[PBEsol] YHo3N4 (space group Pm-3m, cubic): maximum spin magnetic moment on a single atom = 3.857 μ_B, alloy formation enthalpy from the Fm-3m parent compounds HoN and YN = -1.734 meV per atom
[r²SCAN] (100) hafnium germanate surface (space group Cmmm, orthorhombic), 16.5-Å-thick slab: E_vac − E_VBM = 8.13 eV
[PBE+D3(BJ)] tetradymite-type Sb2SeTe2: volume per atom = 29.7 Å3/atom; vs observed: volume 30.32 Å³/atom (302 K, diffraction)
[SevenNet-0 (machine-learned potential)] NbMoTe4 (space group P-6m2, hexagonal), neutral tellurium monovacancy (V_{Te}) (next to 3 Nb), 24-atom supercell, referenced to the pure elements (remark: doubtful: it includes the strain energy of another functional's geometry): defect formation enthalpy ΔHf = 1.58 eV